## IrGaSi [P2/c], (2+2) SL
PET-OMAD-S (machine-learned potential) results
shear modulus (VRH average): 54.69 GPa
Young's modulus E in the Hill approximation: 146.9 GPa
polycrystalline Poisson's ratio ν (Hill average): 0.343
longitudinal sound velocity vl (polycrystalline): 4.665 km s⁻¹
aggregate shear-wave velocity VS: 2.279 km s⁻¹
ΘD (elastic): 307.4 K

## Co3Ni3Pt2 [Pmmn], (2+2) SL
EAM (force field) results
shear modulus (VRH average): 60.26 GPa
Young's modulus E in the Hill approximation: 164.3 GPa
polycrystalline Poisson's ratio ν (Hill average): 0.363
longitudinal sound velocity vl (polycrystalline): 4.604 km s⁻¹
aggregate shear-wave velocity VS: 2.135 km s⁻¹
ΘD (elastic): 315.6 K

## Hg2Cd2S2TeSe [R3m], (1+1) SL
Stillinger-Weber (force field) results
shear modulus (VRH average): 23.50 GPa
Young's modulus E in the Hill approximation: 61.55 GPa
elastic modulus C11: 85.72 GPa
elastic modulus C12: 37.77 GPa
elastic modulus C13: 35.98 GPa
elastic modulus C33: 93.83 GPa

## zinc-blende mercury(II) selenide
CHGNet 0.3.0 (machine-learned potential) results
shear modulus (VRH average): 2.14 GPa
Young's modulus E in the Hill approximation: 6.31 GPa
elastic modulus C11: 45.95 GPa
elastic modulus C12: 44.30 GPa
elastic modulus C44: 3.96 GPa
polycrystalline Poisson's ratio ν (Hill average): 0.476
measured: shear modulus = 14.8 GPa (isotropic average of measured elastic constants), C11 = 62.2 GPa (ultrasonic wave velocities), C12 = 46.4 GPa (ultrasonic), C44 = 22.7 GPa (zinc blende, 292 K, ultrasound), Poisson's ratio = 0.361 (isotropic average of measured elastic constants)

## Pb2SeS [P4/mmm], 3 + 3 superlattice
DFT (PBEsol) results
shear modulus (VRH average): 31.43 GPa
Young's modulus E in the Hill approximation: 79.53 GPa
polycrystalline Poisson's ratio ν (Hill average): 0.265
longitudinal sound velocity vl (polycrystalline): 3.496 km s⁻¹
aggregate shear-wave velocity VS: 1.975 km s⁻¹
ΘD (elastic): 217.8 K

## PtRhCo8 [P4/m], (1+1) SL
MACE-MPA-0 (machine-learned potential) results
shear modulus (VRH average): 106.8 GPa
Young's modulus E in the Hill approximation: 273.9 GPa
polycrystalline Poisson's ratio ν (Hill average): 0.282
longitudinal sound velocity vl (polycrystalline): 5.729 km s⁻¹
aggregate shear-wave velocity VS: 3.155 km s⁻¹
ΘD (elastic): 458.4 K

## MgAsP [I2_12_12_1], (1+1) SL
MACE-MPA-0 (machine-learned potential) results
shear modulus (VRH average): 14.95 GPa
Young's modulus E in the Hill approximation: 40.46 GPa
highest Γ-point phonon frequency of the simulation cell: 302.9 cm-1
polycrystalline Poisson's ratio ν (Hill average): 0.353
longitudinal sound velocity vl (polycrystalline): 4.554 km s⁻¹
aggregate shear-wave velocity VS: 2.171 km s⁻¹

## Cs2PtH2 [I4/mmm]
PET-MAD-S 1.6+D3(BJ) (machine-learned potential) results
shear modulus (VRH average): 8.39 GPa
Young's modulus E in the Hill approximation: 21.68 GPa
elastic modulus C11: 32.74 GPa
elastic modulus C12: 12.56 GPa
elastic modulus C13: 4.72 GPa
elastic modulus C33: 47.99 GPa

## MoWIrPt5 [Amm2], (1+1) SL
PET-OMat-S (machine-learned potential) results
shear modulus (VRH average): 98.30 GPa
Young's modulus E in the Hill approximation: 263.2 GPa
highest Γ-point phonon frequency of the simulation cell: 183.1 cm-1
polycrystalline Poisson's ratio ν (Hill average): 0.339
longitudinal sound velocity vl (polycrystalline): 4.548 km s⁻¹
aggregate shear-wave velocity VS: 2.246 km s⁻¹

## Mo2Ni3Pt3 [R-3m], (1+1) SL
SevenNet-l3i5 (machine-learned potential) results
shear modulus (VRH average): 78.16 GPa
Young's modulus E in the Hill approximation: 211.3 GPa
polycrystalline Poisson's ratio ν (Hill average): 0.352
longitudinal sound velocity vl (polycrystalline): 4.928 km s⁻¹
aggregate shear-wave velocity VS: 2.356 km s⁻¹
ΘD (elastic): 326.9 K

## MgAu2Al [P6_3/mmc]
PET-OMAD-S (machine-learned potential) results
shear modulus (VRH average): 43.59 GPa
Young's modulus E in the Hill approximation: 114.9 GPa
elastic modulus C11: 175.8 GPa
elastic modulus C12: 83.76 GPa
elastic modulus C13: 68.79 GPa
elastic modulus C33: 157.9 GPa

## TaTiW2 [Pmmm], (3+3) SL
EAM (force field) results
shear modulus (VRH average): 101.2 GPa
Young's modulus E in the Hill approximation: 265.4 GPa
polycrystalline Poisson's ratio ν (Hill average): 0.311
longitudinal sound velocity vl (polycrystalline): 4.988 km s⁻¹
aggregate shear-wave velocity VS: 2.612 km s⁻¹
ΘD (elastic): 340.4 K

## ScGaGeTe [P2_1/m], (2+2) SL
PET-OMat-S (machine-learned potential) results
shear modulus (VRH average): 18.88 GPa
Young's modulus E in the Hill approximation: 47.54 GPa
polycrystalline Poisson's ratio ν (Hill average): 0.259
longitudinal sound velocity vl (polycrystalline): 3.312 km s⁻¹
aggregate shear-wave velocity VS: 1.889 km s⁻¹
ΘD (elastic): 214.6 K

## SrLiSbTe3 [P2_1/m]
PET-OMAD-S (machine-learned potential) results
shear modulus (VRH average): 15.50 GPa
Young's modulus E in the Hill approximation: 39.86 GPa
highest Γ-point phonon frequency of the simulation cell: 339.6 cm-1
polycrystalline Poisson's ratio ν (Hill average): 0.286
longitudinal sound velocity vl (polycrystalline): 3.110 km s⁻¹
aggregate shear-wave velocity VS: 1.704 km s⁻¹

## MoCoRhAl3 [Pmma], 2 + 2 superlattice
SevenNet-l3i5 (machine-learned potential) results
shear modulus (VRH average): 57.74 GPa
Young's modulus E in the Hill approximation: 156.9 GPa
polycrystalline Poisson's ratio ν (Hill average): 0.358
longitudinal sound velocity vl (polycrystalline): 6.131 km s⁻¹
aggregate shear-wave velocity VS: 2.880 km s⁻¹
ΘD (elastic): 405.7 K

## YPtSiGe [Amm2], (1+1) SL
PET-OMAD-S (machine-learned potential) results
shear modulus (VRH average): 36.23 GPa
Young's modulus E in the Hill approximation: 98.70 GPa
highest Γ-point phonon frequency of the simulation cell: 388.8 cm-1
polycrystalline Poisson's ratio ν (Hill average): 0.362
longitudinal sound velocity vl (polycrystalline): 4.399 km s⁻¹
aggregate shear-wave velocity VS: 2.045 km s⁻¹

## BaAgSb [P63/mmc]
PET-OMat-S (machine-learned potential) results
shear modulus (VRH average): 23.52 GPa
Young's modulus E in the Hill approximation: 58.24 GPa
elastic modulus C11: 86.12 GPa
elastic modulus C12: 27.85 GPa
elastic modulus C13: 20.29 GPa
elastic modulus C33: 44.30 GPa

## Ca2SiGeO6 [Fm-3m], 1 + 1 superlattice
rigid-ion Morse (force field) results
shear modulus (VRH average): 114.9 GPa
Young's modulus E in the Hill approximation: 294.5 GPa
polycrystalline Poisson's ratio ν (Hill average): 0.281
longitudinal sound velocity vl (polycrystalline): 9.099 km s⁻¹
aggregate shear-wave velocity VS: 5.020 km s⁻¹
ΘD (elastic): 771.0 K

## Cu2AuGaSe2S2 [P-42m], (2+2) SL
MACE-MPA-0 (machine-learned potential) results
shear modulus (VRH average): 15.56 GPa
Young's modulus E in the Hill approximation: 43.14 GPa
polycrystalline Poisson's ratio ν (Hill average): 0.386
longitudinal sound velocity vl (polycrystalline): 3.747 km s⁻¹
aggregate shear-wave velocity VS: 1.614 km s⁻¹
ΘD (elastic): 195.6 K

## Hf3Zr3Ge2N [P-31m], (2+2) SL
PET-MAD-S 1.6 (machine-learned potential) results
shear modulus (VRH average): 48.61 GPa
Young's modulus E in the Hill approximation: 126.3 GPa
elastic modulus C11: 169.2 GPa
elastic modulus C12: 58.83 GPa
elastic modulus C13: 70.72 GPa
elastic modulus C33: 212.8 GPa

## Co3Ni3Cu2 [Pmm2], 1 + 1 superlattice
MACE-MPA-0 (machine-learned potential) results
shear modulus (VRH average): 81.90 GPa
Young's modulus E in the Hill approximation: 213.9 GPa
polycrystalline Poisson's ratio ν (Hill average): 0.306
longitudinal sound velocity vl (polycrystalline): 5.726 km s⁻¹
aggregate shear-wave velocity VS: 3.028 km s⁻¹
ΘD (elastic): 451.0 K

## MnCo3Al2Ga2 [P4mm], (2+2) SL
PET-OMat-S (machine-learned potential) results
shear modulus (VRH average): 74.30 GPa
Young's modulus E in the Hill approximation: 192.5 GPa
highest Γ-point phonon frequency of the simulation cell: 372.2 cm-1
polycrystalline Poisson's ratio ν (Hill average): 0.295
longitudinal sound velocity vl (polycrystalline): 5.933 km s⁻¹
aggregate shear-wave velocity VS: 3.197 km s⁻¹

## CaAuZn [Pnma]
SevenNet-l3i5 (machine-learned potential) results
shear modulus (VRH average): 13.26 GPa
Young's modulus E in the Hill approximation: 36.80 GPa
highest Γ-point phonon frequency of the simulation cell: 170.4 cm-1
polycrystalline Poisson's ratio ν (Hill average): 0.388
longitudinal sound velocity vl (polycrystalline): 3.070 km s⁻¹
aggregate shear-wave velocity VS: 1.316 km s⁻¹

## Ca2ZrPbO6 [C2/m]
SevenNet-l3i5 (machine-learned potential) results
shear modulus (VRH average): 59.01 GPa
Young's modulus E in the Hill approximation: 154.1 GPa
highest Γ-point phonon frequency of the simulation cell: 690.7 cm-1
polycrystalline Poisson's ratio ν (Hill average): 0.306
longitudinal sound velocity vl (polycrystalline): 6.120 km s⁻¹
aggregate shear-wave velocity VS: 3.235 km s⁻¹